When a free-standing 2D crystal of HfZrTiSe6 (under an in-plane biaxial strain of +1.2%) is calculated with DFT-PBEsol, the electron affinity is 5.35 eV. When SnSSe (space group Cm) (+2.4% biaxial strain in the (100) plane) is calculated with PBE+D3, the calculated band gap is 0.51 eV. When SnSSe (alloy, P-3m1) is measured, the band gap is 1.59 eV (nanostructure, diffuse reflectance). When CuBaF3 (space group Pm-3m) is calculated with SevenNet-0 (machine-learned potential), the volume is 15.4 Å³ per atom. We ran PBE+U on Fe5AgF12 (space group Cmmm) and found that its lattice constant a is 6.929 Å, its lattice constant b is 6.949 Å and its lattice constant c is 9.926 Å. We ran PBE+U on LiVC2O6 (space group R-3) and found that its formation energy is -2.15 eV per atom. We ran PET-OMAD-S (machine-learned potential) on hexagonal GST124 (space group R-3m) (remark: doubtful: it includes the strain energy of another functional's geometry) and found that its energy relative to the R3m structure is 88.63 meV/atom. We ran DFT-HSE06 on GaP (space group F-43m) (on the lattice of InP) and found that its calculated smallest direct gap is 0.303 eV. As measured, unstrained GaP (phase not stated) has a smallest direct gap of 2.77 eV (4 K). We ran DFT-r2SCAN on Cd2SnGeO6 (space group R3) (remark: doubtful: it includes the strain energy of another functional's geometry) and found that its formation energy is -1.62 eV per atom. We ran revPBE+D3(BJ) on magnesium fluoride (space group Imma) (initial space group C2/m) and found that its energy relative to the Pa-3 structure is 183.3 meV/atom. We ran SCAN on AgLaI4 (space group Pmc21) (remark: doubtful: it includes the strain energy of another functional's geometry) and found that its formation energy is -1.31 eV per atom. We ran DFT-PBE on Sc5InN6 (space group C2/m) (+0.8% biaxial strain in the (001) plane) and found that its electron effective mass is 0.45 electron masses. When chalcopyrite copper gallium telluride is calculated with DFT-PBE, the volume is 28.3 Å³ per atom. We ran DFT-PBE on cubic cerium dioxide (ε_[110] = -2%, uniaxial) and found that its lowest optical phonon at the zone centre (negative if imaginary) is 252.3 cm⁻¹. We ran DFT-PBEsol on Ce2RuAlO6 (space group P4/mmm) (at a pressure of 2.5 GPa) and found that its lattice constant a is 5.375 Å, its lattice constant c is 3.805 Å, its density is 7.618 g/cm³, its mean distance to the nearest neighbour is 2.022 Å, its shortest distance from Ru to its first shell of neighbours is 1.902 Å and its longest distance from Ru to its first shell of neighbours is 1.973 Å. When Al4P3As (space group Amm2) (ε_[010] = -1.2%, uniaxial) is calculated with DFT-r2SCAN, the electron effective mass is 0.31 electron masses. When orthorhombic MnCoSi (shear strain of +3% between the [010] and [100] directions) is calculated with MACE-MPA-0 (machine-learned potential), the energy relative to the unstrained cell is 4.512 meV/atom and the shear stress is 4.020 GPa. We ran SCAN on KTiOSe (space group Pmm2) ((100) in-plane biaxial strain of +1.5%, no out-of-plane cell relaxation) and found that its largest spin moment on one atom is 0.888 μB. When InGaPAs (space group P3m1) (+1% (11-20) biaxial strain) is calculated with WC (remark: doubtful: the gap is so narrow that the bands may be crossed or inverted), the calculated band gap is 0.09 eV. When AgLiTaNbO6 (space group R3) (ε_[0001] = +2%, uniaxial) is calculated with DFT-PBE (remark: doubtful), the hole mass (harmonic mean over directions) is 1.801 m_e. When anti-CdCl2-type caesium oxide is calculated with r2SCAN+D3(BJ), the lowest optical phonon at the zone centre (negative if imaginary) is 53.08 cm⁻¹, the mean electronic relative permittivity is 4.073 and the long-wavelength refractive index (mean over directions) is 2.018. We ran r2SCAN+D4 on 6H-SiC (space group P63mc) (-2.4% biaxial strain in the (11-20) plane) and found that its electron effective mass is 0.42 electron masses. Measurements on unstrained SiC (6H, P63mc) find an electron mass of 0.61 m_e. When Ge3Si (space group P3m1) is calculated with DFT-PBEsol (remark: without LO-TO splitting), the highest zone-center phonon is 389 cm⁻¹. We ran DFT-PBEsol on Pd5Al3 (space group Pbam) (+3% (010) biaxial strain) and found that its density of states within about 0.4 eV of the Fermi level is 0.355 states/eV per atom, its energy relative to the unstrained cell is 19.28 meV/atom and its mean in-plane stress, positive in tension is 6.608 GPa. We ran DFT-PBE on NiFe (space group Cm) ((001) in-plane biaxial strain of +2%, no out-of-plane cell relaxation) and found that its mean distance to the nearest neighbour is 2.503 Å, its shortest distance from Fe to its first shell of neighbours is 2.486 Å and its longest distance from Fe to its first shell of neighbours is 2.617 Å.